{"compound": "KAg3O2", "space_group": "Ibam", "method": "HSE06 hybrid DFT", "theoretical smallest direct band-gap energy E_g,dir [eV]": 1.75}
{"compound": "MgPdSn", "space_group": "P4/nmm", "method": "r2SCAN meta-GGA", "theoretical bandgap energy [eV]": 0.0}
{"compound": "dipotassium oxide (K2O)", "space_group": "P4/nmm", "method": "r2SCAN meta-GGA", "net magnetization [Bohr magnetons per atom]": 0.0}
{"compound": "BaTaNbO6", "space_group": "P63", "method": "PBEsol, quasi-harmonic to first order", "average linear thermal expansion coefficient at 300 K (PBEsol) [×10⁻⁶ K⁻¹]": 4.7, "DFT-PBEsol average linear TEC in the range 300–1000 K [×10⁻⁶ K⁻¹]": 5.7, "thermodynamic Gruneisen parameter γ_th from PBEsol at T = 300 K": 0.55, "PBEsol temperature derivative of pressure at constant volume at 300 K [MPa/K]": 1.13}
{"compound": "NaHf2S4", "space_group": "P2/m", "method": "r2SCAN, from the optical spectrum", "ω_p,intra [eV]": 3.19}
{"compound": "TlPb2Se2Cl", "space_group": "I4/mmm", "method": "r2SCAN meta-GGA", "net magnetization [Bohr magnetons per atom]": 0.0}
{"compound": "LiBaGe2", "space_group": "Pnma", "method": "r2SCAN+rVV10", "V/N [Å³ per atom]": 25}
{"compound": "barium selenide (BaSe)", "space_group": "Cmcm", "experimental value": "BaSe (Fm-3m): volume = 35.94 Å³/atom (diffraction)", "method": "r2SCAN+rVV10", "V/N [Å³ per atom]": 33}
{"compound": "ErMg3", "space_group": "Fm-3m", "method": "r2SCAN meta-GGA", "remark": "4f moments left out", "net magnetization [Bohr magnetons per atom]": 0.0}
{"compound": "Li2BaSiS4", "space_group": "I-42m", "method": "r2SCAN meta-GGA", "theoretical density [g/cm^3]": 2.90, "E_hull (compound itself excluded from the hull) [meV per atom]": -9, "crystal binding energy relative to isolated atoms [eV/atom]": 4.31}
{"compound": "CsAg3O2", "space_group": "P-3m1", "method": "r2SCAN meta-GGA", "theoretical density [g/cm^3]": 5.34, "E_hull (compound itself excluded from the hull) [meV per atom]": 54, "crystal binding energy relative to isolated atoms [eV/atom]": 2.96}
{"compound": "N2O5", "space_group": "C2/c", "experimental value": "N2O5 (P63/mmc): volume = 11.89 Å³/atom (diffraction)", "method": "r2SCAN+rVV10", "V/N [Å³ per atom]": 12}
{"compound": "Lu7Pd2Te2", "space_group": "Imm2", "method": "r2SCAN meta-GGA", "fraction of incident solar radiation absorbed by a flat surface [%]": 50, "−Re(ε)/Im(ε) at a wavelength of 633 nm": 0.08, "reflectance R at λ = 633 nm [%]": 50, "visible light transmission (VLT) at 10 nm film thickness [%]": 38, "variation of reflectance R with polarisation at 633 nm [points]": 13, "imaginary part of the interband dielectric function averaged over 800–2500 nm": 26.9}
{"compound": "Mn3Br8", "space_group": "C2/m", "method": "r2SCAN+rVV10", "remark": "the magnetic order is undecided", "net magnetization [Bohr magnetons per atom]": 0.3}
{"compound": "CsNaLi3Cl5", "space_group": "Pmc21", "method": "r2SCAN meta-GGA", "highest piezoelectric coupling k² for thickness-longitudinal vibration [%]": 0.2, "maximum longitudinal piezoelectric strain coefficient [pC/N]": 3.9, "piezoelectric coefficient e_33 along the direction of its maximum [C m⁻²]": 0.06, "highest e31,f of a substrate-clamped film [C m⁻²]": 0.09, "maximum piezoelectric voltage constant g_33 [mV m/N]": 83.5, "maximum piezoelectric energy-harvesting FOM (e31,f)²/(ε_0ε_r) [GPa]": 0.2}
{"compound": "Li3MgPd2Ge2", "space_group": "R3m", "method": "r2SCAN meta-GGA", "V/N [Å³ per atom]": 14}
{"compound": "K2BaMgPt", "space_group": "P4/nmm", "method": "r2SCAN meta-GGA", "V/N [Å³ per atom]": 47}
{"compound": "GaAl2Se3Br2", "space_group": "P-3m1", "method": "r2SCAN+D4", "theoretical density [g/cm^3]": 4.00, "E_hull (compound itself excluded from the hull) [meV per atom]": 11}
{"compound": "D019 lanthanum trialuminide", "method": "DFT (PBEsol)", "ω_log [meV]": 21.0, "electron–phonon coupling constant times mean square phonon energy [meV²]": 178}
{"compound": "Li6MgO4", "space_group": "P42/nmc", "method": "r2SCAN meta-GGA", "theoretical density [g/cm^3]": 2.21, "E_hull (compound itself excluded from the hull) [meV per atom]": 19, "crystal binding energy relative to isolated atoms [eV/atom]": 4.19}
{"compound": "Sr2AlNbO6", "space_group": "Fm-3m", "method": "DD-r2SCANH with spin-orbit coupling", "theoretical bandgap energy [eV]": 5.5}
{"compound": "KCa2YO4", "space_group": "Cmmm", "method": "r2SCAN+rVV10", "theoretical density [g/cm^3]": 3.85, "crystal binding energy relative to isolated atoms [eV/atom]": 5.77}
{"compound": "Y3Ni4In13", "space_group": "Pm-3n", "method": "r2SCAN meta-GGA", "frequency of the lowest-lying optical mode [cm⁻¹]": 37, "maximum zone-center phonon frequency without the nonanalytic correction [cm⁻¹]": 223, "frequency of Y vibrating in phase with its periodic images [cm⁻¹]": 119}
{"compound": "Tl4(I2)(IO3)2I2", "space_group": "P-1", "method": "r2SCAN+rVV10", "net magnetization [Bohr magnetons per atom]": 0.0}